Calculated properties

We ran DFT (PBEsol) on Sc5AgSe8 (space group F-43m) and found that its bulk modulus B$_{0}$ is 66 GPa.
When Ta2Nb2CN (space group P3m1) is calculated with MS-PBEl, the mean atomic volume is 14 Å3/atom.
We ran DFT (PBEsol) on TiS$_{2}$ (space group #29) (lattice parameters set to HfS$_{2}$ values) and found that its calculated E$_{g}$^dir is 0.461 eV.
We ran DFT-LDA on GaTaY (space group #129) and found that its mean atomic volume is 21 Å3/atom.
We ran DFT (PBEsol) on Ca5Mg (space group P4/mmm) and found that its mean atomic volume is 37 Å3/atom.
When GaMgZn$_{2}$Sr (space group #107) is calculated with DFT (PBEsol), the formation energy from the elements is -0.2 eV per atom.
We ran r2SCAN meta-GGA on Ga5N2As2Sb (space group R3m) (+1% biaxial strain in the (0001) plane) and found that its lowest ω$_{opt}$(Γ) (< 0 if imaginary) is 39.82 cm⁻¹.
In the lab, NaCsSe (P4/nmm) shows a volume of 33.56 Å³/atom (diffraction). When NaCsSe (space group #129) is calculated with r2SCAN meta-GGA, the mean atomic volume is 34 Å3/atom.